DFT results

trigonal Sc3GaAl2N6 (space group P-3m1) / DFT (LDA) / hole mass (harmonic mean over directions) 0.666 m_e
β-zinc molybdate, -3% isotropic strain within the (100) plane / hybrid DFT (HSE06) (remark: without LO-TO splitting) / top optical phonon 924 cm-1; vs measured: unstrained ZnMoO4 (P2/c): highest zone-centre phonon 878 cm⁻¹ (powder, FT-Raman)
CaLa2Ir (space group R3m), at 6 GPa / DFT (PBEsol) / volume 29.7 Å³/atom
rhombohedral Pd3Si2 (space group R-3m), -1.2% isotropic strain within the (0001) plane / TM (remark: doubtful) / energy relative to the unstrained cell 3.923 meV/atom
ilmenite-type cadmium metastannate / DD-r2SCANH / theoretical band gap 3.75 eV; vs measured: band gap 3.07 eV (ilmenite)
orthorhombic In3AlAs3Sb (space group Pmm2) / DFT (r2SCAN) (remark: doubtful: the gap is so narrow that the bands may be inverted) / hole mass (harmonic mean over directions) 0.334 m_e
SrHOI (space group P63mc), -1% biaxial strain in the (0001) plane / N12-SX / theoretical band gap 4.66 eV
tetragonal Au4Cu (space group I4/mmm) / PET-OMat-S (machine-learned potential) / elastic constant C44 24.13 GPa / Poisson's ratio (Hill average) 0.449 / longitudinal speed of sound in a polycrystal 2.999 km/s / transverse speed of sound in a polycrystal 0.911 km/s / elastic Debye temperature 120.8 K
tetragonal ZnGa2SiP4 (space group I-42m) / HISS / theoretical band gap 2.44 eV
cubic ScRhTe (space group F-43m), +2.25% isotropic strain within the (001) plane / DFT (r2SCAN) / lowest optical phonon at the zone centre (negative if imaginary) 155.4 cm⁻¹
cubic ScRuNiIn (space group F-43m) / DFT (r2SCAN) / energy of formation -0.43 eV/atom
cubic HfPdCuIn (space group F-43m) / PET-OMAD-S (machine-learned potential) / bulk modulus 138 GPa
CsRbLi4Br6 (space group C2/m), on the lattice of CsRbLi4Cl6 / DFT (PBEsol) / mean electronic relative permittivity 3.403 / long-wavelength refractive index (mean over directions) 1.845
VPd (space group Pmma) / MACE-MPA-0 (machine-learned potential) (remark: without LO-TO splitting) / top optical phonon 198 cm-1
monoclinic NaLiHg2I6 (space group Cm) / r2SCAN+D3(BJ) / theoretical smallest direct gap 1.831 eV
trigonal MgBeZnSe3 (space group P3m1) / DFT (r2SCAN) / energy of formation -1.02 eV/atom
orthorhombic MgZnLa4N4 (space group Cmmm) / WC / density of states within about 0.4 eV of the Fermi level 0.339 states/eV per atom
trigonal Mg3ZnO4 (space group P3m1), +1.5% isotropic strain within the (0001) plane / rigid-ion Morse (force field) / energy relative to the unstrained cell 3.252 meV/atom / mean in-plane stress, positive in tension 2.853 GPa
BeS (space group P42/mnm), +4.5% biaxial strain in the (001) plane, other dimensions held / hybrid DFT (HSE06) / theoretical smallest direct gap 5.230 eV
FrRbK2OCl2 (space group I4mm) / hybrid DFT (HSE06) / energy of formation -1.58 eV/atom
tetragonal In2P3N5 (space group I-4m2), at 2 GPa / hybrid DFT (HSE06) / theoretical band gap 0.00 eV
cubic Zr3InB (space group Pm-3m) / optB88-vdW / energy of formation -0.42 eV/atom
tetragonal BeCd4Se5 (space group I-4) / DFT (PBEsol) (remark: doubtful) / static permittivity 10.9
CuAl4 (space group R-3m) / SevenNet-l3i5 (machine-learned potential) / elastic constant C44 29.72 GPa / Poisson's ratio (Hill average) 0.362 / longitudinal speed of sound in a polycrystal 5.852 km/s / transverse speed of sound in a polycrystal 2.721 km/s / elastic Debye temperature 368.2 K
TiAg3 (space group P63/mmc), +2% biaxial strain in the (0001) plane / hybrid DFT (HSE06) / density of states within about 0.2 eV of the Fermi level 0.423 states/eV per atom / spin polarisation near the Fermi level 13.94 % / largest spin moment on one atom 1.574 μB
rhombohedral Se4O9 (space group R-3) / MACE-MPA-0+D3(BJ) (machine-learned potential) (remark: without LO-TO splitting) / top optical phonon 751 cm-1
trigonal Hf2TiPt9 (space group P-3m1), -2.25% isotropic strain within the (0001) plane / r2SCAN+rVV10 / density of states within about 0.4 eV of the Fermi level 0.394 states/eV per atom / energy relative to the unstrained cell 27.63 meV/atom / mean in-plane stress, positive in tension -13.31 GPa
L10 NiFe (space group P4/mmm), +0.5% biaxial strain in the (110) plane / vdW-DF2 (remark: doubtful) / mean Fermi velocity 4.191 10⁵ m/s
orthorhombic CaN6 (space group Fddd) / DFT (r2SCAN) / lowest optical phonon at the zone centre (negative if imaginary) 64.03 cm⁻¹ / mean lattice thermal conductivity at 300 K 2.484 W/(m K) / mean lattice thermal conductivity at 300 K with a single isotope of each element 2.486 W/(m K)
monoclinic Bi3SbS3Te3 (space group Pm) / rVV10 / theoretical band gap 0.35 eV
K2Ca2PAs (space group P4mm) / DFT (PBEsol) / hole mass (harmonic mean over directions) 1.156 m_e / shear modulus (Hill average) 11.33 GPa / Young's modulus (Hill average) 29.43 GPa / elastic constant C11 50.20 GPa / elastic constant C12 3.37 GPa
trigonal AlPSnS (space group P3m1) / DFT (PBEsol) / theoretical band gap 0.94 eV